CaLa₂Si₂ (No. 127), Zn-for-Si substitution, 1/12 substitution by SG4 → electronic density of states near the Fermi level (within about 0.4 eV) 0.660 states/eV per atom
Rh3Zn (P63/mmc), neutral H interstitial, 24-atom cell, Rh-rich by HSE06 hybrid DFT (remark: doubtful: it includes the strain energy of another functional's geometry) → defect formation energy -0.11 eV
Al₃GaLa₄O₁₂ (No. 2) by HISS (remark: doubtful) → directionally averaged hole effective mass (harmonic mean) 1.463 m_0
CaCdMg₂Te₄ (No. 139) by HSE06 hybrid DFT → effective mass of electrons 0.21 m_0
orthorhombic MgSiN2 (Pna21), Au substituting for Si, 6.25% Au by DD-r2SCANH → calculated widest band gap in the vicinity of the Fermi level 2.690 eV, calculated occupied-unoccupied gap 2.688 eV, total magnetic moment per cell 3 μ_B, largest atomic spin magnetic moment 0.743 μ_B [observed: undoped MgSiN2 (wurtzite-type superstructure, orthorhombic, Pna21): band gap = 5.6 eV (powder, X-ray absorption and emission spectroscopy)]
Pd2SeS3 (P21), Bi substituting for Se, 1 in 4 by r2SCAN+rVV10 → a 5.737 Å, unit-cell edge length b 5.640 Å, c-axis lattice parameter 7.213 Å, average nearest-neighbor distance at the 3-coordinate dopant site 2.605 Å, relative variation of the volume per atom -1.791 %
Pd4Au3Al (I4/mmm) by DFT (PBEsol) → K_0 186 GPa
TaRh2Ga (P4/mmm) by r2SCAN meta-GGA → electronic density of states near the Fermi level (within about 0.2 eV) 0.448 states/eV per atom, mean Fermi velocity ⟨v_F⟩ 6.386 10⁵ m/s
Mg4Sn3 (Immm), (100) surface, 4.9 Å film by HSEsol (remark: doubtful: it includes the strain energy of another functional's geometry) → surface energy 0.71 J/m^2
Br₃I₂Tl₅ (No. 12), neutral vacancy on the Br sublattice (6-fold site), 30-site supercell by HSE06 hybrid DFT → calculated widest band gap in the vicinity of the Fermi level 1.979 eV, total magnetic moment per cell 1 μ_B, largest atomic spin magnetic moment 0.037 μ_B
SrSi2-type barium disilicide, Sr-for-Ba substitution, 1/16 substitution by r2SCAN meta-GGA → ΔE_sub 0.06 eV
AlC₂GeMo₄ (No. 187), Pb-for-Ge substitution, 1/4 substitution by r2SCAN meta-GGA → electronic density of states near the Fermi level (within about 0.4 eV) 0.561 states/eV per atom
A15 Nb3Ga (Pm-3n) by r2SCAN meta-GGA → density ρ 8.416 g/cm3, average nearest-neighbor distance ⟨d_NN⟩ 2.657 Å, a 5.161 Å, average nearest-neighbor distance around Ga (CN = 12) 2.885 Å [observed: a = 5.17 Å (A15)]
(010) In₃Ir₂TiZr₂ surface (No. 38), 12.9 Å thick layer by DFT-LDA → work function 3.74 eV
Li₅Lu (No. 12) by DFT (PBEsol) → electronic density of states near the Fermi level (within about 0.4 eV) 0.645 states/eV per atom, modulus of rigidity (Hill average) 7.97 GPa, Hill Young's modulus E_H 20.93 GPa, ω_max(Γ) of the simulation cell 340.3 cm⁻¹, Hill-averaged Poisson ratio 0.314, v_L (polycrystal) 3.267 km/s
(100) HgTe₅Zn₄ surface (No. 119), 4.4 Å thick layer by HSEsol → calculated VBM–CBM gap 2.54 eV
FeNbGe2 (P4/nmm), Mo substituting for Nb, 1 in 8 by PBEsol+DMFT → largest local d moment surviving at long times in the paramagnet 1.943 μ_B, largest instantaneous d-shell moment m_inst 2.399 μ_B
AlAs₃Ga₄InN₃ (No. 143) by r2SCAN meta-GGA → calculated VBM–CBM gap 0.00 eV
Hf2TiC3 (P-3m1), neutral Hf vacancy (site 2 of 2), 48-atom cell by HSE06 hybrid DFT → electronic density of states near the Fermi level (within about 0.4 eV) 0.197 states/eV per atom
Cd₃Hg₃S₅Se (No. 1), Ga-for-Hg substitution (site 1 of 3), 1/9 substitution by DFT (PBEsol) → calculated occupied-unoccupied gap 0.000 eV
cubic magnesium peroxide, Rh-for-Mg substitution, 1/8 substitution by HSE06 hybrid DFT → calculated widest band gap in the vicinity of the Fermi level 1.839 eV, total magnetic moment per cell 1 μ_B, largest atomic spin magnetic moment 0.616 μ_B [observed: MgO2 (Pa-3): optical gap = 4.41 eV (nanostructure, UV-Vis absorption)]
PTe₂Ti₂ (No. 166), two-dimensional crystal, 1 layer thick by DFT-LDA → electronic density of states near the Fermi level (within about 0.2 eV) 0.475 states/eV per atom
(112̄0) CuIr₄RuW₂ surface (No. 156), 6.8 Å thick layer by BLYP (remark: doubtful: it includes the strain energy of another functional's geometry) → surface energy 2.50 J/m^2
(101̄0) AlMg₂Pd₄Y surface (No. 166), 5.2 Å thick layer by HSE06 hybrid DFT → electronic density of states near the Fermi level (within about 0.2 eV) 0.365 states/eV per atom